DFT results

We ran CHGNet 0.3.0 (machine-learned potential) on CoPdF4 (space group Cmmm) (+0.5% biaxial strain in the (001) plane) and found that its volume is 13.3 Å³ per atom. We ran RPBE on HfTi2N3 (space group C2/m) (Immm atomic arrangement) and found that its volume is 10.7 Å³ per atom. We ran r2SCAN on ordered Ti0.5Hf0.5O2 (space group F-43m) and found that its volume is 27.0 Å³ per atom. We ran PET-OMat-S (machine-learned potential) on Ge2Si (space group Fm-3m) and found that its volume is 19.4 Å³ per atom. We ran PET-OMat-S (machine-learned potential) on B27 TiSi (at p = 2 GPa) and found that its volume is 14.7 Å³ per atom. When ordered Ge0.25Si0.75 (space group R3m) is calculated with r2SCAN, the volume is 20.7 Å³ per atom. We ran MACE-MPA-0 (machine-learned potential) on TiVO4 (space group Pnc2) (-2.4% (100) biaxial strain) and found that its volume is 10.2 Å³ per atom. When ordered Rb0.5Cs0.5Au3S2 (space group Cm) is calculated with PBE, the volume is 30.7 Å³ per atom. We ran PET-OMAD-S (machine-learned potential) on ordered PbCd1.5Zn0.5Se3 (space group P4/mmm) (at p = 0.5 GPa) and found that its volume is 23.6 Å³ per atom. When WTiV2Si4 (space group Pmm2) (-1.5% biaxial strain in the (100) plane) is calculated with PBEsol, the volume is 13.5 Å³ per atom. When Mn2HfTiO6 (space group R3) is calculated with PBE, the volume is 11.7 Å³ per atom. As measured, unstrained FeSe (P63/mmc) has a volume of 17.02 Å³/atom (diffraction). We ran PET-OMat-S (machine-learned potential) on hexagonal FeSe (space group P63/mmc) (-1.5% biaxial strain in the (0001) plane) and found that its volume is 16.6 Å³ per atom. We ran PET-OMat-S (machine-learned potential) on ordered GaTe0.5S0.5 (space group Ima2) (-0.75% (001) biaxial strain) and found that its volume is 26.7 Å³ per atom. In the lab, unstrained ZnIn2Se4 (I-4) shows a volume of 26.60 Å³/atom (diffraction). When ZnIn2Se4 (space group Aem2) (+1.2% (001) biaxial strain) is calculated with PET-MAD-S 1.6 (machine-learned potential), the volume is 27.7 Å³ per atom. In experiments on HgTe (F-43m), the volume is 34.01 Å³/atom (diffraction). When wurtzite HgTe (Cmc21 symmetry before relaxation) is calculated with PBE+D3, the volume is 35.4 Å³ per atom. We ran PET-OMat-S (machine-learned potential) on NiAgAl2 (space group R3m) and found that its volume is 15.0 Å³ per atom. Experimentally, AlSb (F-43m) has a volume of 28.86 Å³/atom (diffraction). We ran r2SCAN on wurtzite AlSb (space group P63mc) and found that its volume is 29.6 Å³ per atom. We ran rev-vdW-DF2 on MoSnTe4 (space group P-6m2) and found that its volume is 28.1 Å³ per atom. When Ge2SSe3 (space group C2) (+2% biaxial strain in the (100) plane) is calculated with PBE, the volume is 29.2 Å³ per atom. Experimentally, unstrained Si3N4 (P31c) has a volume of 10.49 Å³/atom (diffraction). We ran PET-OMat-S (machine-learned potential) on α-Si3N4 (+1.6% (10-10) biaxial strain) and found that its volume is 10.9 Å³ per atom. We ran PET-MAD-S 1.6 (machine-learned potential) on GeSi2 (space group P3m1) (-1% [0001] uniaxial strain) and found that its volume is 20.9 Å³ per atom. When LaYSc2O6 (space group Cm) (+1% (001) biaxial strain) is calculated with SevenNet-0 (machine-learned potential), the volume is 13.7 Å³ per atom. When W2N (space group I41/amd) is calculated with PBEsol, the volume is 11.9 Å³ per atom. Experimentally, unstrained Sb2Te3 (R-3m) has a volume of 31.24 Å³/atom (diffraction). We ran r²SCAN+rVV10 on Sb2Te3 (space group R-3m) (-0.5% biaxial strain in the (0001) plane) and found that its volume is 32.8 Å³ per atom.